Simulation summary

## PZT 60/40 (Pb5Zr3Ti2O15) (space group R3m, No. 160), biaxially strained by -1.2% in the (0001) plane
LDA results
remark: doubtful
electron band mass: 2.12 m_0

## hcp copper, +1% uniaxial deformation along [11-20]
MACE-MPA-0 (machine-learned potential) results
lowest optical phonon frequency at Γ (imaginary shown as negative): 102.5 cm-1

## gallium antimonide (GaSb), using the InSb cell parameters
PBEsol results
B_0: 17 GPa
lab value: unstrained GaSb (4-coordinated, F-43m): bulk modulus 56.1 GPa

## GeSi2 (space group Cm, No. 8), +1% uniaxial deformation along [100]
PBEsol results
calculated direct gap E_g,dir: 0.351 eV

## PbSi4CGe4 (space group R3m)
GFN1-xTB (tight binding) results
atomic volume: 21.7 Å^3/atom

## InGa2Al2Sb5 (space group Cm)
PBE results
atomic volume: 31.3 Å^3/atom

## In3GaTe2Se2 (space group F222), -1% uniaxial strain along [001]
r2SCAN results
lattice parameter a: 7.036 angstrom
b-axis lattice constant: 11.62 angstrom
c lattice constant: 11.67 angstrom
ρ: 5.761 g/cc
mean NN distance: 2.890 angstrom
minimum first-shell coordination distance d_min of In: 2.630 angstrom

## potassium hexachlorotungstate(IV) (K2WCl6) (space group Fm-3m, No. 225), biaxially strained by +1% in the (001) plane
r2SCAN results
ρ: 3.349 g/cc
mean NN distance: 2.610 angstrom
minimum first-shell coordination distance d_min of Cl: 2.363 angstrom
longest Cl–neighbour distance in the first coordination sphere: 2.373 angstrom
strain along the (001) plane normal: -1.147 %

## PtCd2Zn (space group P4/mmm, No. 123)
PBEsol results
mean density of states in a window of roughly ±0.2 eV centred on E_F: 0.342 states/eV per atom
mean Fermi speed: 9.690 10⁵ m/s
elastic modulus C11: 105.3 GPa
elastic modulus C12: 119.2 GPa
elastic modulus C13: 97.99 GPa
elastic modulus C33: 185.0 GPa

## Fe2CoPt (space group Cmcm, No. 63)
LDA results
magnetic moment per atom: 1.82 μB/atom

## Fe2Co2PtAu3 (space group P4mm)
MACE-MPA-0 (machine-learned potential) results
B_0: 141 GPa

## manganese gallium nitride (Mn3GaN) (space group Pm-3m, No. 221)
PBE results
magnetic moment per atom: 0.60 μB/atom

## SnGeSi4N8 (space group Pm, No. 6), biaxially strained by +3% in the (001) plane
PBE results
longest Si–neighbour distance in the first coordination sphere: 1.862 angstrom
strain along the (001) plane normal: -2.466 %

## Hf2Zn (space group I4/mmm, No. 139)
PBE results
bulk resistivity × MFP, directional mean: 12.38 10⁻¹⁶ Ω m²
ρλ perpendicular to the c-axis: 10.56 10⁻¹⁶ Ω m²
ρλ product along [001]: 18.91 10⁻¹⁶ Ω m²
Poisson's ratio ν_H in the Hill approximation: 0.283
longitudinal acoustic velocity (polycrystalline average): 3.959 km/s
polycrystalline transverse sound velocity: 2.178 km/s

## HfSnSi4Ge6 (space group C222, No. 21)
r2SCAN results
directional harmonic mean hole mass ⟨1/m_h*⟩⁻¹: 0.589 m_0

## niobium phosphide (NbP) (space group P-6m2, No. 187)
PET-OMat-S (machine-learned potential) results
atomic volume: 16.2 Å^3/atom

## ceria (cerium(IV) oxide), -2% uniaxial deformation along [110]
PBE+D3(BJ) results
remark: without LO-TO splitting
top zone-centre optical mode: 425 cm-1
lab value: unstrained CeO2 (fluorite, Fm-3m): highest zone-centre phonon 465 cm⁻¹

## Zn4ZrSb2As2 (space group P4/mmm, No. 123), (001)-plane biaxial strain: +3%, cell clamped out of plane
PBEsol results
mean density of states in a window of roughly ±0.2 eV centred on E_F: 0.307 states/eV per atom
mean in-plane stress (negative in compression): 3.856 GPa

## CoCuAl2 (space group P-6m2, No. 187)
PET-OMat-S (machine-learned potential) results
remark: without LO-TO splitting
top zone-centre optical mode: 355 cm-1

## lanthanum yttrium oxide (LaYO3) (space group P3m1, No. 156), using the LaScO3 cell parameters
PBEsol results
remark: doubtful
directional harmonic mean hole mass ⟨1/m_h*⟩⁻¹: 1.998 m_0

## tetragonal La2CoO4 (space group I4/mmm), -1% uniaxial strain along [100]
PBE results
atomic volume: 13.4 Å^3/atom
lab value: unstrained La2CoO4 (Cmce): volume 13.50 Å³/atom (diffraction)

## Y3AlN4 (space group C2/m)
PBE results
calculated direct gap E_g,dir: 1.194 eV

## Mg2AlNbS6 (space group R3)
PBEsol results
remark: doubtful
directional harmonic mean hole mass ⟨1/m_h*⟩⁻¹: 0.534 m_0

## Pb5S2SeTe2 (space group R3m, No. 160)
MACE-MPA-0 (machine-learned potential) results
remark: without LO-TO splitting
top zone-centre optical mode: 238 cm-1

## Cd2TeSe (space group Cm), +1.5% uniaxial strain along [010]
bond-order (force field) results
atomic volume: 30.8 Å^3/atom

## CoAl3 (space group Pm-3m, No. 221), -3% uniaxial deformation along [111]
PBEsol results
remark: doubtful
mean Fermi speed: 5.505 10⁵ m/s
uniaxial normal stress (compression negative): -6.335 GPa

## In2PAs (space group Pmn21, No. 31)
GFN1-xTB (tight binding) results
atomic volume: 27.2 Å^3/atom

## In2ScBN4 (space group Cm, No. 8)
PBEsol results
remark: doubtful
⟨ε_∞⟩: 8.343
polarization-averaged long-wavelength refractive index: 2.889

## Pd2CoNiGe2 (space group P-6m2)
r2SCAN results
mean density of states in a window of roughly ±0.2 eV centred on E_F: 0.564 states/eV per atom

## Mo2SeTe3 (space group P3m1, No. 156)
GW (G0W0 from PBEsol) results
calculated direct gap E_g,dir: 1.124 eV

## LiFe6Ga4 (space group R-3m, No. 166)
WC results
remark: doubtful: it includes the strain energy of another functional's geometry
enthalpy of formation: -0.17 eV per atom

## Cs2O6IBr (space group Cm)
SevenNet-0 (machine-learned potential) results
enthalpy of formation: -0.89 eV per atom